First-principles data

Al3Nb4 (P6/mmm, #191) / LDA / DOS near E_F (about ±0.2 eV) 0.931 states/eV per atom
WInScO6 (P-31c, #163) / MACE-MPA-0+D3(BJ) (machine-learned potential) / G_VRH 71.50 GPa / VRH-averaged elastic modulus E 186.1 GPa / elastic stiffness constant C11 298.0 GPa / elastic stiffness constant C12 139.1 GPa / elastic stiffness constant C13 105.2 GPa / elastic stiffness constant C33 177.7 GPa
TiAu5 (Cmmm) / r2SCAN / density 16.51 g/cc / mean nearest-neighbour distance 2.827 Å / unit cell dimension a 4.212 Å / length of lattice vector b 12.41 Å / lattice constant c 3.975 Å / mean Au-site bond distance (CN = 12) 2.911 Å
Pb3MgS4 (P3m1, #156) / vdW-DF-cx / formation energy per atom -0.74 eV atom⁻¹
ZnTe (P6_3mc, #186) / r2SCAN / average volume per atom 28.6 A^3/atom [lab value: ZnTe (F-43m): volume = 28.22 Å³/atom (diffraction)]
VWS3Se (P3m1, #156), ε_biax = +1.5% in the (0001) plane / LDA / magnetic moment per atom 0.11 μ_B/atom
scheelite-type BaWO4 (I41/a), started as C2/c / PBEsol / G_VRH 25.18 GPa / VRH-averaged elastic modulus E 66.65 GPa / elastic stiffness constant C11 98.13 GPa / elastic stiffness constant C12 59.50 GPa / elastic stiffness constant C13 43.89 GPa
Zn6MgS7 (R3m, #160) / HSE06 / computed lowest direct bandgap 3.419 eV
NaKCsSb (P-3m1, #164) / HSE06 / unit cell dimension a 5.700 Å / lattice constant c 11.97 Å / density 3.123 g/cc / mean nearest-neighbour distance 3.533 Å / minimum distance from Cs to its nearest neighbors 3.858 Å / longest Cs bond length in the first coordination shell 4.423 Å
ordered Sn0.125Ge0.125Si0.75 (Pm, #6), under +2.25% shear between [100] and [001] / HSE06 / computed energy band gap 0.45 eV
CuIr2Ru (P4/mmm, #123) / HSE06 / Debye temperature (elastic) 440.2 K
TiAu2Ga (Fm-3m) / PET-OMAD-S (machine-learned potential) / formation energy per atom -0.36 eV atom⁻¹
antifluorite Li2Te (Fm-3m), -1.5% biaxial strain in the (001) plane / LC-ωPBE / computed lowest direct bandgap 8.705 eV / strain-induced change in total energy 2.173 meV/atom / mean in-plane stress σ_∥ (positive = tensile) -0.954 GPa
Fe3Ru3Zr2HfSi3 (Imm2, #44) / MACE-MPA-0 (machine-learned potential) / G_VRH 85.35 GPa / VRH-averaged elastic modulus E 224.1 GPa / Γ-point frequency of the computational cell's topmost phonon branch 299.4 1/cm / enthalpy of mixing ΔH_mix from the F-43m end members ZrRuFeSi and HfRuFeSi -0.905 meV/atom / Poisson's ratio ν_H in the Hill approximation 0.313 / longitudinal sound velocity v_l (polycrystalline) 5.906 km/s
Cs2CaCdSb2 (P-4m2) / PBEsol / conduction-band effective mass 0.14 m₀
Cd3ZnMg2Se3Te3 (Cm, #8) / r2SCAN / average volume per atom 30.1 A^3/atom